Computed values

Within PBEsol with the coupling to phonons, rhombohedral Y4GeS3 (space group #166) is found to have an electronic specific heat coefficient γ of 7.20 mJ/(mol K²).

Within r2SCAN, cubic La3LuO (space group #221) is found to have a density of 7.30 g/cc, a ΔE vs. competing phases of 45 meV atom⁻¹, an E_coh per atom of 5.02 eV per atom and a Fermi-level density of states of 0.73 per eV per atom.

hexagonal Li5Pt3Sb3 (space group #194) was studied in r²SCAN, from the optical spectrum, where its Drude plasma frequency equals 5.02 eV.

orthorhombic AsCl5 (space group #59) was studied in rev-vdW-DF2, where its formation energy per atom equals -0.58 eV per atom.

Within HSE06, rhombohedral Li7SbS6 (space group #146) is found to have a computed band-gap energy of 1.81 eV.

Within PET-MAD, harmonic, on a structure that the potential relaxed and DFT didn't, tetragonal Rh4SnB2 (space group #140) (element: Sn) is found to have a one-dimensional root-mean-square displacement of tin at 298 K (MLIP) of 0.071 Å.

In experiments on ZnCO3 (R-3c), the highest zone-centre phonon is 1408 cm⁻¹ (powder, Raman). Within r2SCAN, smithsonite (ZnCO3) is found to have a pressure derivative of the highest zone-centre vibrational frequency of 4.74 cm⁻¹ per GPa, a mode Grüneisen parameter γi for the highest zone-centre optical mode of 0.44, a ∂ω/∂P (highest-energy Raman-active phonon) of 4.74 cm⁻¹ per GPa, a lowest Grüneisen coefficient of Brillouin-zone-centre vibrations with frequencies exceeding 50 cm⁻¹ of -0.04, a bulk modulus B under hydrostatic conditions of 131 GPa and an ω_max(Γ) without LO-TO splitting of 1417 1/cm.

Within HSE06, Hf3Pt3ZnSb2 (space group Imm2) is found to have a formation energy per atom of -1.06 eV per atom.